First-principles data

With vdW-DF3-opt1, we obtain for Pd2AuIn4 [C2/m] an electronic DOS in a window of about ±0.2 eV centered on the Fermi energy of 0.402 states/eV per atom. Calculations on Zr4MnPdP2 [Pm] with PBEsol yield a calculated energy band gap of 0.0 eV. With HSE06+D3, we obtain for CO2 [P42/mnm] (at 2 GPa) an average volume per atom of 13 Å3/atom. In the lab, CO2 (Pa-3) at ambient pressure shows a volume of 14.82 Å³/atom (150 K, diffraction). With r2SCAN+SOC, we obtain for rock-salt CdS an average volume per atom of 20 Å3/atom. Measurements on CdS (F-43m) find a volume of 24.81 Å³/atom (diffraction). With r2SCAN, we obtain for InAs [Pa-3] a GH of 31.25 GPa, a modulus of elasticity (Hill average) of 79.02 GPa, an elastic stiffness c11 of 97.22 GPa, an elastic stiffness c12 of 35.15 GPa, an elastic stiffness c44 of 31.40 GPa and an isotropic Poisson ratio (VRH) of 0.264. Experimentally, InAs (F-43m) has a shear modulus of 28 GPa, a Young's modulus of 74 GPa and a Poisson's ratio of 0.28 (polycrystal). With PET-OMAD-S (machine-learned potential), we obtain for TiBi [P213] (in the ZrBi lattice) an aggregate compressional wave velocity VP of 2.865 km/s, a shear sound speed (polycrystalline) of 1.309 km/s and an elastic Debye temperature θD of 152.8 K. Calculations on Ru3Ni2Co2 [R-3m] (in the Ru3Rh2Co2 lattice) with PBEsol yield a net magnetization of 0.7 μ_B/atom. Calculations on Pb4GeS2Se3 [R-3m] (-1.5% biaxial strain in the (11-20) plane, other dimensions held) with r2SCAN yield an energy difference ΔE with respect to the unstrained lattice of 5.222 meV/atom and an avg. in-plane stress (+ = tension) of -2.153 GPa.